Computed values

| crystal | space group | system | theory | remark | result | measured |
|---|---|---|---|---|---|---|
| Al6P4SbAs | C222 | - | GFN1-xTB (tight binding) | - | K_0 69 GPa | - |
| ZnInF6 | R-3 | +2.4% uniaxial strain along [0001] | r2SCAN | - | a-axis length 5.032 angstrom; cell parameter along the c axis 14.34 angstrom; density 4.662 g/cm^3; mean nearest-neighbor separation 1.959 angstrom; shortest center-to-vertex distance in the In coordination polyhedron 2.077 angstrom; first-shell In bond distance (max.) 2.077 angstrom | - |
| InGaO3 | Cmc2_1 | -1% biaxial strain in the (010) plane | r2SCAN+D3(BJ) | - | CBM effective mass 0.24 m_0 | - |
| Mg4La2AuAg | Amm2 | Amm2 order with 44% unlike pairs | WC | - | N(E) within ~0.4 eV of E_F 0.652 states/eV per atom | - |
| Nb2InO6 | C2/m | at 16 GPa | r2SCAN | - | a-axis length 9.787 angstrom; lattice parameter b 3.665 angstrom; cell parameter along the c axis 6.600 angstrom; density 6.214 g/cm^3; mean nearest-neighbor separation 1.908 angstrom; shortest center-to-vertex distance in the Nb coordination polyhedron 1.877 angstrom | - |
| Ge5C3 | P-43m | - | r2SCAN | - | formation energy per atom 0.6 eV per atom | - |
| famatinite-type In3GaAs4 | - | - | CAM-B3LYP | - | theoretical minimum direct energy gap 2.562 eV | In3GaAs4 (alloy, F-43m): band gap 0.57 eV (13 K, photoluminescence) |
| Hg5ZnS2Te4 | P3m1 | - | LDA | doubtful: it includes the strain energy of another functional's geometry | formation energy per atom -0.2 eV per atom | - |
| Ag3In2Sn3 | R-3m | - | LDA | - | formation energy per atom 0.1 eV per atom | - |
| AlCu5 | P2/m | - | PBEsol | - | formation energy per atom -0.1 eV per atom | - |
| EuNiSi3 | I4mm | - | PBEsol | doubtful: the average over energy may be far from the value at the Fermi level itself, and can even change the other way | N(E) within ~0.2 eV of E_F 0.497 states/eV per atom; near-E_F spin polarization 44.20 % | - |
| AuCoO2 | P6_3/mmc | -0.75% uniaxial strain along [0001] | HSE06 | - | theoretical electronic band gap 1.4 eV | - |